DFT results

Q: What does revPBE give for monoclinic Ti2ZrHfGe4Si4 (space group C2, monoclinic)?
A: The electronic DOS in a window of about ±0.4 eV centered on the Fermi energy is 0.341 states/eV per atom.

Q: What does DFT (PBEsol) give for a neutral C interstitial in rhombohedral ordered Ta0.5Nb0.5C (space group R-3m, rhombohedral) (simulation box of 28 atoms)?
A: The max. displacement of host atoms is 0.352 Å.

Task: estimate the DFT (PBE) result for a neutral Zn-on-Sn antisite in ZnSnP2 (space group P-4m2) (32-atom cell).
Answer: avg. 1NN radial relaxation around the defect (+ outward, − inward) -0.141 Å and max. displacement of host atoms 0.141 Å

Q: What does DFT (PBEsol) give for cubic AuAgNa6O2 (space group Fm-3m, cubic)?
A: The V/N is 19.1 A^3/atom.

Q: What does PBE+D3(BJ) give for the zinc-blende CdS (110) surface (space group F-43m, cubic) (16.8 Å thick film)?
A: The calculated direct band gap is 1.350 eV.
As measured, bulk CdS (zincblende, F-43m) has a band gap of 2.4 eV (300 K, direct).

Q: What does hybrid DFT (HSE06) give for the tetragonal SnPb2Se2Te (110) surface (space group I4/mmm, tetragonal) (12.2 Å thick film) (remark: doubtful: the step to a band edge, which was taken from another method's bands, may not hold here)?
A: The calculated direct band gap is 0.571 eV.

Q: What does HSE06@PBE give for tetragonal Al4Sb2AsBi (space group I-42m, tetragonal)?
A: The calculated electronic band gap is 1.26 eV.

Task: estimate the hybrid DFT (HSE06) result for a Cr substitutional on Mn (site 1 of 2) in tetragonal Mn3O4 (space group I4_1/amd, tetragonal) (sublattice concentration 1/12).
Answer: calculated widest band gap in the vicinity of the Fermi level 1.058 eV, calculated energy gap between occupied and unoccupied states 0.000 eV, total spin magnetic moment of the cell 13 μB and maximum site-projected spin moment 4.419 μB

Q: What does DFT (LDA) give for an As substitutional on S in trigonal MoSTe (space group P-3m1, trigonal) (sublattice concentration 1/8) (remark: doubtful: it includes the strain energy of another functional's geometry)?
A: The substitutional energy is 1.60 eV.

Q: What does hybrid DFT (HSE06) give for a neutral Se-on-W antisite in WMoSe2S2 (space group P-6m2) (24-atom cell) (remark: doubtful)?
A: The calculated widest band gap in the vicinity of the Fermi level is 0.623 eV.
Experimentally, WMoSe2S2 (alloy, P63/mmc) has an optical gap of 1.74 eV (nanostructure, UV-Vis absorbance).

Q: What does PET-OMat-S (machine-learned potential) give for a Sb substitutional on Ge (site 2 of 2) in tetragonal ZrHfGe2O8 (space group I-4, tetragonal) (sublattice concentration 1/4)?
A: The substitutional energy is 2.41 eV.

Task: estimate the DFT (r2SCAN) result for the ThCr2Si2-type Pd2BaAs2 (100) surface (4.5 Å thick film).
Answer: WF 3.39 eV

Q: What does vdW-DF-cx give for Mg2Cd2HgSe5 (space group C2)?
A: The electron effective mass is 0.11 m0.

Q: What does HSE06@PBE give for the monoclinic ordered Sn0.5Ge0.5O2 (001) surface (space group P2_1/c, monoclinic) (10.2 Å thick film)?
A: The calculated direct band gap is 2.625 eV.

Q: What does DFT (r2SCAN) give for the orthorhombic SnS (010) surface (space group Pnma, orthorhombic) (4.0 Å thick film) (remark: doubtful: it includes the strain energy of another functional's geometry)?
A: The surface energy γ is 0.26 J/m^2.

Task: estimate the DFT (PBE) result for a neutral S vacancy (5-fold site) in covellite CuS (space group P63/mmc) (36-atom cell).
Answer: avg. 1NN radial relaxation around the defect (+ outward, − inward) -0.460 Å and max. displacement of host atoms 0.603 Å

Task: estimate the DFT (r2SCAN) result for CuInO2 (space group P3m1).
Answer: electronic DOS in a window of about ±0.2 eV centered on the Fermi energy 0.407 states/eV per atom and mean carrier speed at the Fermi energy 1.945 10⁵ m/s

Q: What does DFT (PBEsol) give for a Ga substitutional on Sn in trigonal SnGe9Si2 (space group P3m1, trigonal) (sublattice concentration 1/4) (remark: doubtful: the moment doesn't fit the electron count, so bands are partly filled on this k-mesh)?
A: The total spin magnetic moment of the cell is 0.614 μB and the maximum site-projected spin moment is 0.026 μB.

Task: estimate the DFT (LDA) result for the dhcp Al (10-10) surface (4.9 Å thick film) (remark: doubtful).
Answer: electronic DOS in a window of about ±0.2 eV centered on the Fermi energy 0.439 states/eV per atom

Task: estimate the DFT (r2SCAN) result for Al3Zn (space group P63/mmc).
Answer: electronic DOS in a window of about ±0.4 eV centered on the Fermi energy 0.372 states/eV per atom

Q: What does DFT (PBE) give for the bcc Fe (111) surface (8.2 Å thick film)?
A: The mean distance to the closest neighbouring atom is 2.397 Å, the distance between the top and bottom atomic planes of the slab is 7.199 Å and the closest atom–atom distance is 2.366 Å.

Q: What does DFT (PBE) give for trigonal ScGdO3 (space group P-3m1, trigonal)?
A: The net spin moment is 1.40 μB per atom.

Task: estimate the rVV10 result for the orthorhombic NiPtSi2 (010) surface (space group Pmc2_1, orthorhombic) (17.6 Å thick film).
Answer: electronic DOS in a window of about ±0.2 eV centered on the Fermi energy 0.446 states/eV per atom

Task: estimate the PBE0@PBE result for a N substitutional on O (next to 2 Al and 2 In) in rhombohedral AlInO3 (space group R32, rhombohedral) (16.7% N-doped).
Answer: calculated energy gap between occupied and unoccupied states 2.149 eV, total spin magnetic moment of the cell 1 μB and maximum site-projected spin moment 0.258 μB